GGA-PBEsol run on Rb2AuBr4 in P4/mmm finished: C33 = 18.85 GPa, C44 = 6.93 GPa, highest zone-center phonon frequency of the computed cell = 185.4 cm^-1, Poisson's ratio (Voigt–Reuss–Hill average) = 0.266, polycrystalline longitudinal sound velocity = 2.090 km s⁻¹, v_t (polycrystal) = 1.181 km s⁻¹
HSE run on Ti2TaNbAl12 in P4/mmm finished: C33 = 267.2 GPa, C44 = 111.7 GPa, Poisson's ratio (Voigt–Reuss–Hill average) = 0.169
GGA-PBEsol run on La4AgIn intermetallic in P4/mmm finished: C33 = 30.35 GPa, C44 = 20.34 GPa, Poisson's ratio (Voigt–Reuss–Hill average) = 0.296, polycrystalline longitudinal sound velocity = 2.691 km s⁻¹, v_t (polycrystal) = 1.448 km s⁻¹, Debye temperature (elastic) = 156.2 K
HSE run on RhPdBi4 intermetallic in P4/mmm finished: C33 = 133.2 GPa, C44 = 19.19 GPa, Poisson's ratio (Voigt–Reuss–Hill average) = 0.366, polycrystalline longitudinal sound velocity = 3.276 km s⁻¹, v_t (polycrystal) = 1.508 km s⁻¹, Debye temperature (elastic) = 172.3 K
GGA-PBEsol run on WVGeSi3 in P4mm finished: C33 = 442.3 GPa, C44 = 202.8 GPa, Poisson's ratio (Voigt–Reuss–Hill average) = 0.177, polycrystalline longitudinal sound velocity = 7.137 km s⁻¹, v_t (polycrystal) = 4.471 km s⁻¹, Debye temperature (elastic) = 618.1 K
GGA-PBEsol run on Mg2Sc3Zr intermetallic in P4/mmm finished: C33 = 71.85 GPa, C44 = 54.48 GPa, Poisson's ratio (Voigt–Reuss–Hill average) = 0.254, polycrystalline longitudinal sound velocity = 5.475 km s⁻¹, v_t (polycrystal) = 3.145 km s⁻¹, Debye temperature (elastic) = 366.4 K
GGA-PBEsol run on strontium palladium silicide SrPdSi3 in I4mm finished: C33 = 156.8 GPa, C44 = 59.72 GPa, Poisson's ratio (Voigt–Reuss–Hill average) = 0.292, polycrystalline longitudinal sound velocity = 5.608 km s⁻¹, v_t (polycrystal) = 3.042 km s⁻¹, Debye temperature (elastic) = 384.2 K; vs measured: Debye temperature = 359 K (polycrystal, calorimetric, low-temperature heat capacity)
GGA-PBEsol run on platinum palladium telluride PtPd3Te8 in P-3m1 finished: C33 = 81.30 GPa, C44 = 35.91 GPa, Poisson's ratio (Voigt–Reuss–Hill average) = 0.290, polycrystalline longitudinal sound velocity = 3.609 km s⁻¹, v_t (polycrystal) = 1.962 km s⁻¹, Debye temperature (elastic) = 226.0 K
GGA-PBEsol run on Ag2AlBO4 in I-4 finished: C33 = 184.2 GPa, C44 = 41.84 GPa, Poisson's ratio (Voigt–Reuss–Hill average) = 0.386, polycrystalline longitudinal sound velocity = 5.876 km s⁻¹, v_t (polycrystal) = 2.537 km s⁻¹, Debye temperature (elastic) = 386.6 K
GGA-PBEsol run on Pt5Zn4Ga intermetallic in P4/mmm finished: C33 = 246.0 GPa, C44 = 74.28 GPa, Poisson's ratio (Voigt–Reuss–Hill average) = 0.348, polycrystalline longitudinal sound velocity = 4.368 km s⁻¹, v_t (polycrystal) = 2.109 km s⁻¹, Debye temperature (elastic) = 292.3 K
r²SCAN run on MoRu3 intermetallic in P6_3/mmc finished: C33 = 611.7 GPa, C44 = 175.2 GPa, Poisson's ratio (Voigt–Reuss–Hill average) = 0.271, polycrystalline longitudinal sound velocity = 6.812 km s⁻¹, v_t (polycrystal) = 3.816 km s⁻¹, Debye temperature (elastic) = 525.1 K
GGA-PBEsol run on RbLiSnCl6 in P312 finished: C33 = 17.56 GPa, C44 = 6.67 GPa, Poisson's ratio (Voigt–Reuss–Hill average) = 0.306, polycrystalline longitudinal sound velocity = 2.899 km s⁻¹, v_t (polycrystal) = 1.534 km s⁻¹, Debye temperature (elastic) = 165.1 K